First-principles data

Ga3B2N5 (I-4m2, #119)
functional: SevenNet-l3i5 (machine-learned potential)
volume per atom: 9.2 Å3/atom

SnCuAg2 (Pmm2, #25), under biaxial strain of +3% in the (010) plane
functional: PBE+D3
volume per atom: 18.0 Å3/atom

Ag10YK (P6/mmm, #191), ε_[1-100] = +0.8%, uniaxial
functional: PBEsol
volume per atom: 20.3 Å3/atom

Mn3NiLi2O8 (R-3m, #166)
functional: MACE-MPA-0 (machine-learned potential)
remark: not the ground state
volume per atom: 10.3 Å3/atom

Ir2NiCu (I4/mmm)
functional: MACE-MPA-0 (machine-learned potential)
volume per atom: 13.0 Å3/atom

GeSiCSn (Pmm2, #25)
functional: r2SCAN
volume per atom: 18.1 Å3/atom

ordered Ba0.5Sr0.5TiO3 (Pmm2, #25)
functional: rigid-ion Morse (force field)
remark: doubtful
volume per atom: 12.4 Å3/atom

Na3Au2 (P4/mmm), at 2 GPa
functional: PBEsol
volume per atom: 21.0 Å3/atom

ordered ZnSe0.5Te0.5 (R3m, #160)
functional: PBE
volume per atom: 26.4 Å3/atom

hexagonal close-packed Ni
functional: r2SCAN
volume per atom: 10.6 Å3/atom
experiment: Ni (Fm-3m): volume 10.94 Å³/atom (293 K, diffraction)

Co3Ni4Cu3 (P3m1), -3% biaxial strain in the (0001) plane
functional: EAM (force field)
volume per atom: 10.8 Å3/atom

ordered Ge0.5Si0.5P (Cm, #8)
functional: PET-OMat-S (machine-learned potential)
volume per atom: 17.1 Å3/atom